DFT results

| Compound | Space group | Case | Theory | Remark | Result | expt. |
|---|---|---|---|---|---|---|
| V6O13 | C2/m, monoclinic | -1.5% biaxial strain parallel to (001) | HSE03 | - | largest atomic spin magnetic moment 0.806 μB | - |
| ZrNi2 | Fd-3m | at 3 GPa | PET-OMat-S (machine-learned potential) | - | volume 13.7 A^3/atom | ZrNi2 (Fd-3m) at ambient pressure: volume 13.78 Å³/atom (diffraction) |
| TaHfSi2 | Pmmm, orthorhombic | - | GGA-PBE | - | volume 16.7 A^3/atom | - |
| ordered SnZnSe1.5Te0.5 | P4/mmm, tetragonal | - | r²SCAN | - | volume 24.2 A^3/atom | - |
| 10H-SiC | P3m1 | at 15 GPa | GGA-PBE | - | volume 9.9 A^3/atom | SiC (P3m1) at ambient pressure: volume 10.34 Å³/atom (diffraction) |
| Sn2Ge2SeTe3 | Cm | - | GGA-PBEsol | doubtful: the gap is so narrow that the bands may be inverted | direction-averaged hole mass mh (harmonic mean) 0.319 m_e | - |
| TiSiC2 | P3m1, trigonal | -1.2% biaxial strain parallel to (0001) | RPBE | - | volume 11.9 A^3/atom | - |
| K3As5O9 | P31m, trigonal | - | BLYP | - | effective mass of electrons 0.67 m_e | - |
| CGeSi4 | Imm2, orthorhombic | uniaxial strain ε = +1.5% along [100] | GGA-PBEsol | - | longest Ge–neighbour distance in the first coordination sphere 2.331 Å; average lateral strain -0.396 % | - |
| BiGe2InTe5 | P3m1 | - | rev-vdW-DF2 | - | heat of formation -0.17 eV per atom | - |
| InScO3 | R32, rhombohedral | - | r²SCAN | - | mass per unit volume 5.594 g/cm^3; mean nearest-neighbour (NN) spacing 2.103 Å; a-axis lattice constant 5.423 Å; lattice constant c 14.53 Å; ⟨d⟩ from the In site to its 6 NNs 2.198 Å | - |
| Sn3Se2Te | I4/mmm, tetragonal | +1% biaxial strain parallel to (100) | GGA-PBEsol | - | volume 28.2 A^3/atom | - |